Calculated properties

tetragonal MoSi2
functional: rSCAN
remark: doubtful: it includes the strain energy of another functional's geometry
energy relative to the P6222 structure: -32.34 meV/atom

orthorhombic NiGe (Pnma), -0.75% biaxial strain in the (001) plane
functional: vdW-DF
density of states within about 0.2 eV of the Fermi level: 0.336 states/eV per atom

TaTiC2 (P4/mmm, #123), uniaxial [100] strain of +1.6%
functional: PBE
density of states within about 0.2 eV of the Fermi level: 0.303 states/eV per atom
mean Fermi velocity: 6.902 10⁵ m/s
energy relative to the unstrained cell: 4.074 meV/atom
uniaxial stress, positive in tension: 7.657 GPa

Sc2GaN3 (P-3m1, #164), (0001) biaxial strain, ε = -0.5%
functional: PBEsol
remark: without LO-TO splitting
highest zone-center phonon: 656 cm-1

ZrMoN2 (P-3m1, #164)
functional: PBE
remark: doubtful
density of states within about 0.2 eV of the Fermi level: 0.334 states/eV per atom

In2GaAlS6 (R3, #146)
functional: PBE
electron effective mass: 0.11 m_e

Ti4NbN5 (I4/m, #87), (001) biaxial strain, ε = -3%
functional: r2SCAN
strain normal to the (001) plane: 1.293 %

ZrTi2PdSi4 (Pm, #6)
functional: rSCAN
density of states within about 0.2 eV of the Fermi level: 0.575 states/eV per atom

Mg2HfGeO6 (R3, #146)
functional: SevenNet-0 (machine-learned potential)
shear modulus (Hill average): 72.69 GPa
Young's modulus (Hill average): 187.2 GPa
elastic constant C11: 280.9 GPa
elastic constant C12: 124.6 GPa
elastic constant C13: 79.24 GPa
elastic constant C33: 216.4 GPa

β-Si3N4
functional: PBEsol
volume: 10 Å³/atom
measured: volume 10.39 Å³/atom (200 K, diffraction)

ZnCdGa4O8 (F-43m, #216)
functional: HSE06@PBE
theoretical band gap: 3.6 eV

double perovskite Ba2FeMoO6 (Fm-3m)
functional: RPBE
volume: 14 Å³/atom
measured: volume 13.13 Å³/atom (diffraction)

cubic perovskite KMgF3 (Pm-3m, #221)
functional: SevenNet-0 (machine-learned potential)
longitudinal speed of sound in a polycrystal: 6.494 km/s
transverse speed of sound in a polycrystal: 3.796 km/s
elastic Debye temperature: 528.5 K
measured: longitudinal speed of sound 6.669 km/s (cubic perovskite, 293 K, Hill average of single-crystal elastic constants, ultrasonic pulse), transverse speed of sound 3.87 km/s (perovskite structure, polycrystal), Debye temperature 557 K (perovskite, single crystal, 298 K, from elastic constants, from Hill average velocities, ultrasonic pulse)

Y2ScInN4 (I-4m2, #119), (001) biaxial strain, ε = +3%
functional: PBE
remark: doubtful
hole mass (harmonic mean over directions): 0.344 m_e

CsLuMn2O6 (P-6m2, #187), under 3 GPa
functional: PBE
magnetic moment: 0.6 μB/atom

NiZnN2Cl2 (Amm2, #38)
functional: PBE
density of states within about 0.2 eV of the Fermi level: 0.418 states/eV per atom

InGaAsSb (R3m), +3% biaxial strain in the (10-10) plane, other dimensions held
functional: PBEsol
density of states at the Fermi level: 0.116 states/eV per atom
energy relative to the unstrained cell: 17.93 meV/atom
mean in-plane stress, positive in tension: 3.126 GPa

Pb4AsTe2Br (P-1, #2), P-1 configuration
functional: PBE
remark: doubtful
electron effective mass: 0.16 m_e

Au2Cu2In3Sn (Pmm2, #25), (010) biaxial strain, ε = +2%
functional: r2SCAN
longest distance from Cu to its first shell of neighbours: 3.159 Å
strain normal to the (010) plane: -3.237 %

Fe2Pt3Ni3 (P4mm, #99), (001) biaxial strain, ε = -1%
functional: PBEsol
lattice constant a: 3.710 Å
lattice constant c: 7.254 Å
density: 14.52 g/cm³
mean distance to the nearest neighbour: 2.520 Å
shortest distance from Pt to its first shell of neighbours: 2.551 Å
longest distance from Pt to its first shell of neighbours: 2.754 Å

KH2PO3S (Cm, #8)
functional: rSCAN
hole mass (harmonic mean over directions): 6.848 m_e

Sc2SeTe2 (R3m, #160)
functional: GW (G₀W₀@PBE)
theoretical band gap: 1.3 eV

HfNbN2 (P-6m2, #187)
functional: PET-OMAD-S (machine-learned potential)
lowest optical phonon at the zone centre (negative if imaginary): 137.2 cm⁻¹

In3Ga2P5 (I-4m2, #119), uniaxial [100] strain of -2.4%
functional: PBE
electron effective mass: 0.06 m_e

B2 CoFe (Pm-3m, #221), under 6 GPa
functional: PBEsol
lattice constant a: 2.785 Å
density: 8.820 g/cm³
mean distance to the nearest neighbour: 2.412 Å
shortest distance from Co to its first shell of neighbours: 2.412 Å
longest distance from Co to its first shell of neighbours: 2.412 Å
change in volume: -2.603 %
measured: CoFe (wairauite, Pm-3m) at ambient pressure: a = 2.856 Å, density 8.23 g/cm³ (calculated from X-ray cell)

MgSn2O3, sheet, +4% uniaxial strain along a shortest lattice vector
functional: PBE
electron effective mass: 0.89 m_e

CoBr2, sheet
functional: PBEsol
remark: without LO-TO splitting
highest zone-center phonon: 218 cm-1

WC-type NbN
functional: MACE-MPA-0 (machine-learned potential)
shear modulus (Hill average): 177.5 GPa
Young's modulus (Hill average): 465.0 GPa
energy relative to the I41md structure: -95.50 meV/atom
Poisson's ratio (Hill average): 0.310
longitudinal speed of sound in a polycrystal: 8.904 km/s
transverse speed of sound in a polycrystal: 4.671 km/s
measured: NbN (hexagonal epsilon-NbN, P63/mmc): shear modulus 200.5 GPa (ceramic, 300 K, ultrasonic interferometry), Poisson's ratio 0.272 (ceramic, 300 K, ultrasonic interferometry), longitudinal speed of sound 8.77 km/s (ceramic, 300 K, ultrasonic interferometry), transverse speed of sound 4.91 km/s (ceramic, 300 K, ultrasonic interferometry); NbN (ε, hexagonal, P63/mmc): Young's modulus 483.4 GPa

GdGaO3 (R3c, #161)
functional: MACE-MPA-0 (machine-learned potential)
formation energy: -2.8 eV/atom

La2Ag3Cu3Al4 (Amm2, #38), uniaxial [010] strain of +0.8%
functional: r2SCAN
longest distance from Ag to its first shell of neighbours: 3.241 Å
mean transverse strain: -0.226 %

Bi2FeAlO6 (R3, #146), uniaxial [1-100] strain of +2.4%
functional: RPBE
remark: not the ground state
theoretical band gap: 1.0 eV

KNbSe3 (R3m, #160)
functional: mBJ
electron effective mass: 0.43 m_e